GFN1-xTB (tight binding) run on Mo1 S4 W1, 2D sheet, +1% biaxial strain in its plane (remark: without LO-TO splitting) finished: highest Γ-point phonon frequency = 427 cm^-1
PET-OMat-S (machine-learned potential) run on Ni1 Sc2 Se4 (Fd-3m) (remark: not the ground state; without LO-TO splitting) finished: highest Γ-point phonon frequency = 273 cm^-1
EAM (force field) run on Ag1 Al3 Cu3 Pt5 (P2/m) (remark: doubtful: it relaxed to a cell whose proportions differ from the given one's by over 8%; without LO-TO splitting) finished: highest Γ-point phonon frequency = 299 cm^-1
PET-MAD-S 1.6 (machine-learned potential) run on wurtzite gallium(III) phosphide (P6_3mc) (remark: without LO-TO splitting) finished: highest Γ-point phonon frequency = 364 cm^-1; vs measured: GaP (zincblende, F-43m): highest zone-centre phonon 365 cm⁻¹ (quoted experimental phonon frequency)
DFT (PBE) run on anatase hafnia (I4_1/amd) (remark: without LO-TO splitting) finished: highest Γ-point phonon frequency = 636 cm^-1; vs measured: HfO2 (monoclinic, P21/c): highest zone-centre phonon 774 cm⁻¹ (highest Raman-active mode, Raman spectroscopy)
SevenNet-l3i5 (machine-learned potential) run on Al1 Ga1 In1 S6 Sc1 (R3) (remark: without LO-TO splitting) finished: highest Γ-point phonon frequency = 346 cm^-1
PBE+D3(BJ) run on Mo1 Se1 Te1 (P6_3mc), +0.8% biaxial strain in the (0001) plane (remark: without LO-TO splitting) finished: highest Γ-point phonon frequency = 320 cm^-1
r2SCAN+rVV10 run on La2Si2O7 (lanthanum disilicate) (Fd-3m), -1.6% uniaxial strain along [001] (remark: without LO-TO splitting) finished: highest Γ-point phonon frequency = 686 cm^-1
PET-OMat-S (machine-learned potential) run on Hf1 O4 V1 (P-4m2) (remark: without LO-TO splitting) finished: highest Γ-point phonon frequency = 670 cm^-1
LAK run on B2 ruthenium aluminide (Pm-3m) (remark: without LO-TO splitting) finished: highest Γ-point phonon frequency = 299 cm^-1
DFT (r2SCAN) run on Co2 Ir1 Ni1 (P4/mmm) (remark: doubtful; without LO-TO splitting) finished: highest Γ-point phonon frequency = 251 cm^-1
PET-OMat-S (machine-learned potential) run on Ge3 Pb2 Si1 (Cm) (remark: without LO-TO splitting) finished: highest Γ-point phonon frequency = 341 cm^-1
rigid-ion Morse (force field) run on Li2 Mg1 O4 Zr1 (I-4m2), +1.6% uniaxial strain along [001], other dimensions held (remark: without LO-TO splitting) finished: highest Γ-point phonon frequency = 825 cm^-1
PET-OMat-S (machine-learned potential) run on Mo1 N2 Ti1 (P-6m2), at 6 GPa (remark: without LO-TO splitting) finished: highest Γ-point phonon frequency = 635 cm^-1
DFT (PBEsol) run on Sc2MgTl (Fm-3m) (remark: without LO-TO splitting) finished: highest Γ-point phonon frequency = 251 cm^-1
MACE-MPA-0 (machine-learned potential) run on Cr1 Nb1 O6 Pb1 Sr1 (F-43m) (remark: without LO-TO splitting) finished: highest Γ-point phonon frequency = 787 cm^-1